PdCoO2 delafossite was studied in DFT-PBE (remark: doubtful: the average over energy may be far from the value at the Fermi level itself, and can even change the other way), where its density of states within about 0.4 eV of the Fermi level equals 0.350 states/eV per atom.
Within DFT-r2SCAN, a silicon dopant on a gallium site (Si_Ga) in ordered In0.75Ga0.25As (R3m) (on 1 of 4 sublattice sites) is found to have a lattice constant a of 4.256 Å, a lattice constant c of 41.58 Å, a mean distance from the doped site to its 4 nearest neighbours of 2.475 Å and a change in volume per atom of 0.354 %.
A freestanding sheet of rhombohedral CrCl3 (R-3) (1 layer thick) was studied in LAK, where its electron affinity equals 4.84 eV.
The (010) surface of Ni2PAs (C2/m) (3.5 Å film) was studied in RPBE (remark: doubtful: it includes the strain energy of another functional's geometry), where its surface energy equals 0.55 J/m2.
α-Bi2Pd (C2/m) was studied in DFT-r2SCAN, where its density of states within about 0.4 eV of the Fermi level equals 0.392 states/eV per atom.
The (0001) surface of ilmenite-type MgGeO3 (R-3) (9.2 Å film) was studied in DFT-PBEsol, where its calculated band gap equals 3.85 eV. Experimentally, bulk MgGeO3 (Pbca) has an optical gap of 5.68 eV (polycrystal, 295 K, diffuse reflectance).
Li2GeO3 (100) (Cmc2_1) (d_slab = 14.5 Å) was studied in DFT-r2SCAN, where its calculated smallest direct gap equals 4.525 eV. In experiments on bulk Li2GeO3 (Cmc21), the optical gap is 6.0 eV.
The (11-20) surface of geikielite (MgTiO3) (R-3) (7.6 Å film) was studied in LDA+U, where its electron affinity equals 3.83 eV.
TaWMo (P3m1) was studied in DFT-PBE, where its volume equals 16.6 Å³/atom.
Within DFT-PBEsol, a neutral carbon interstitial (C_i) in CoNi2S4 (I4_1/amd) (28 atoms/cell) is found to have a largest shift of a host atom of 1.238 Å.
Within DFT-PBE, HfZrN (100) (Pmn2_1) (d_slab = 8.2 Å) is found to have a work function of 3.18 eV.
Au substituting for Ni (next to 6 Si) in WNiSi (Amm2) (25% Au) was studied in DFT-PBE, where its density of states within about 0.4 eV of the Fermi level equals 0.617 states/eV per atom.
In2TaVO8 (Amm2) was studied in revPBE, where its hole mass (harmonic mean over directions) equals 2.508 m_e, its highest zone-centre vibration of the computed cell equals 897.1 cm⁻¹ and its energy of mixing from InVO4 and InTaO4 in the Cmcm structure equals 6.825 meV/atom.
Ga substituting for Sb (6-fold site) in CaSb2 (P21/m) (1 in 16) was studied in DFT-PBEsol, where its lattice constant a equals 4.526 Å, its lattice constant b equals 4.275 Å, its lattice constant c equals 8.706 Å, its mean distance from the doped site to its 6 nearest neighbours equals 3.052 Å and its change in volume per atom equals -0.233 %.
A freestanding sheet of ordered Bi2Se0.5Te2.5 (P2/m) (1 layer thick) was studied in DFT-HSE06, where its ionization energy equals 5.72 eV.
A neutral tantalum antisite on the hafnium site (Ta_Hf) in Hf4TaC5 (I4/m) (30 atoms/cell) was studied in DFT-r2SCAN, where its density of states within about 0.4 eV of the Fermi level equals 0.183 states/eV per atom.
Within DFT (LDA), C4Si (10-11) (R-3m) (d_slab = 9.5 Å) (remark: doubtful: it includes the strain energy of another functional's geometry) is found to have a surface energy of 2.90 J/m2.
A neutral Se-on-Te antisite (next to 3 W) in WMoSe3Te (P3m1) (36-atom cell, from the pure elements) was studied in DFT-PBE (remark: doubtful: it includes the strain energy of another functional's geometry), where its defect formation energy equals -1.02 eV.
Within PBE+D3(BJ), a sheet of HgPBr (Cm) (3 layers) is found to have a density of states within about 0.2 eV of the Fermi level of 0.149 states/eV per atom.
PdTeSe (P2_13) was studied in DFT-PBE (remark: doubtful: it includes the strain energy of another functional's geometry), where its energy of formation equals -0.24 eV/atom.
A scandium dopant on a zirconium site (Sc_Zr) in ZrO2 (P4_2/nmc) (on 1 of 8 sublattice sites) was studied in WC (remark: doubtful), where its net spin moment of the cell equals 0.310 μB and its largest spin moment on one atom equals 0.026 μB.
BaSrZr2O6 (Amm2) was studied in MACE-MPA-0 (machine-learned potential), where its shear modulus (Hill average) equals 76.37 GPa, its Young's modulus (Hill average) equals 193.0 GPa, its highest zone-centre vibration of the computed cell equals 726.5 cm⁻¹, its Poisson's ratio (Hill average) equals 0.263, its longitudinal speed of sound in a polycrystal equals 6.538 km/s and its transverse speed of sound in a polycrystal equals 3.705 km/s.
bcc Mo was studied in DFT-PBE, where its lattice constant a equals 3.162 Å. When Mo (Im-3m) is measured, a = 3.147 Å (powder, 298 K, X-ray diffraction).
Within PBE+D3(BJ), a sheet of HfSSe (C2/m) (1 layer) is found to have a calculated smallest direct gap of 0.803 eV.